TiNb in Pmm2, no. 25 was studied in HISS (remark: doubtful: it relaxed to a cell whose proportions differ from the given one's by over 8%), where its volume per atom equals 17.7 Å3/atom.
YScN2 in C2/m, no. 12 (ε_[010] = -1.5%, uniaxial) was studied in DFT-r2SCAN, where its calculated direct gap E_g,dir equals 0.960 eV.
Within r2SCAN+rVV10, Fe2Co3Pt in P-3m1 is found to have a magnetic moment of 1.88 μ_B/atom.
When unstrained Si3N4 (P31c) is measured, the optical gap is 5.6 eV (powder, diffuse reflectance edge). Within DD-r2SCANH, alpha-Si3N4 in P31c, no. 159 (+1.8% shear deformation between [0001] and [11-20]) is found to have a calculated E_g of 7.16 eV.
CrPt12Zn3 in P4/mmm, no. 123 (-1.5% (001) biaxial strain) was studied in DFT-r2SCAN, where its out-of-plane strain normal to (001) equals 1.816 %.
Ti2Nb2WRu3 in P4mm, no. 99 was studied in SevenNet-0 (machine-learned potential), where its lowest zone-centre optic mode frequency (negative when imaginary) equals 46.67 cm-1.
In2Ga2Sn3 in P-1, no. 2 was studied in PET-MAD-S 1.6 (machine-learned potential) (remark: doubtful: it relaxed to a cell whose proportions differ from the given one's by over 8%), where its volume per atom equals 25.6 Å3/atom.
MgCd2HgTe4 in P3m1, no. 156 was studied in DFT-PBEsol, where its ΔE_f equals -0.42 eV atom⁻¹.
La4Ga3FeO12 in P-1, no. 2 was studied in DFT-PBEsol, where its volume per atom equals 11.8 Å3/atom.
Pb2Zn4SSe5 in Cm, no. 8 was studied in DFT-PBEsol, where its volume per atom equals 25.7 Å3/atom.
CH7N7O4 in Pc was studied in HISS, where its calculated E_g equals 4.50 eV.
Within DFT-HSE06, Ba2InGaO5 in Cm (+1% biaxial strain in the (001) plane, other dimensions held) is found to have a calculated E_g of 3.38 eV.
Within DFT (LDA), Sr8AuN4 in R-3m is found to have a DOS near E_F (about ±0.4 eV) of 0.247 states/eV per atom.
Within DFT-r2SCAN, Sr4In2Zn6Sn3Ge5 in Fmm2, no. 42 (+1.5% (001) biaxial strain) is found to have an a-axis length of 9.302 Å, a b-axis length of 9.411 Å, a c of 21.59 Å, a mass density of 5.945 g cm⁻³, a mean NN distance of 2.792 Å and a minimum first-shell coordination distance d_min of Zn of 2.465 Å.
Within vdW-DF2, In2Al4As3Bi3 in P3m1, no. 156 is found to have a shear modulus (VRH average) of 18.61 GPa, a VRH Young's modulus of 47.52 GPa, a C11 of 61.79 GPa, a C12 of 24.26 GPa, a C13 of 19.36 GPa and a C33 of 69.29 GPa.
Within r2SCAN+rVV10, CuGeOS in P4/nmm is found to have an optical reflectivity at a wavelength of 589 nm of 8.539 %, an index of refraction n for 589 nm light of 1.261, a k at 589 nm of 0.635, an index of refraction n for 193 nm light of 1.808 and a k at 193 nm of 1.056.
Within DFT-HSE06, Co4Sn in R-3m is found to have a DOS near E_F (about ±0.2 eV) of 0.379 states/eV per atom, a spin polarization near the Fermi level of -38.11 % and a largest single-site spin moment (m_max) of 2.364 μ_B.
Cu2MnI4 in Fmm2 was studied in DFT-r2SCAN, where its magnetic moment equals 0.00 μ_B/atom.
Within DFT (LDA), MnGa2 in P4/mmm, no. 123 is found to have a magnetic moment of 0.44 μ_B/atom.
Within DFT-HSE06, InAlPAs in P3m1, no. 156 is found to have a calculated direct gap E_g,dir of 1.594 eV.
Within rVV10, C8H12 in C2/c, no. 15 (at p = 4 GPa) is found to have a lowest zone-centre optic mode frequency (negative when imaginary) of 102.3 cm-1.
Within B3LYP, MgCN2 in R-3m, no. 166 (uniaxially strained by -3% along [0001], zero transverse strain) is found to have a calculated direct gap E_g,dir of 6.239 eV.
Within DFT-PBEsol, SnWS4 in P-4m2, no. 115 is found to have a DOS near E_F (about ±0.4 eV) of 0.347 states/eV per atom.
Measurements on Li2GeO3 (phase not stated) find an optical gap of 6.0 eV (approximate value, photoluminescence). Li2GeO3 in Imm2 was studied in DFT-HSE06, where its calculated E_g equals 4.78 eV.
Within DFT-PBEsol, In2Al5As4P3 in R3m, no. 160 (at p = 2 GPa) is found to have a hole effective mass m_h* harmonically averaged over directions of 0.269 mₑ.
Within DFT-r2SCAN, MgHfF6 in P-31c is found to have an electron effective mass m* of 4.60 mₑ.
CaAuMg3 in I4mm, no. 107 was studied in HSE12+SOC, where its DOS near E_F (about ±0.2 eV) equals 0.446 states/eV per atom.
SrO4 in C2/c, no. 15 was studied in OFR2 (remark: doubtful: the average over energy may be far from the value at the Fermi level itself, and can even change the other way), where its DOS near E_F (about ±0.2 eV) equals 1.067 states/eV per atom.
Within DFT-PBEsol, BiVCl6 in R-3, no. 148 (ε_[0001] = -1%, uniaxial) is found to have a calculated E_g of 0.00 eV.
Within LDA+U, Ca2CrO3Br in P4/nmm (remark: not the ground state) is found to have a largest single-site spin moment (m_max) of 2.808 μ_B.
Within MS2, MoCu2 in I4/mmm, no. 139 is found to have a ΔE_f of 0.18 eV atom⁻¹.
NdCo2Cd in Pmma, no. 51 was studied in PBEsol+SOC (remark: 4f moments left out), where its DOS near E_F (about ±0.2 eV) equals 1.112 states/eV per atom, its largest single-site spin moment (m_max) equals 1.400 μ_B and its magnitude of the largest atomic orbital magnetic moment equals 0.109 μ_B.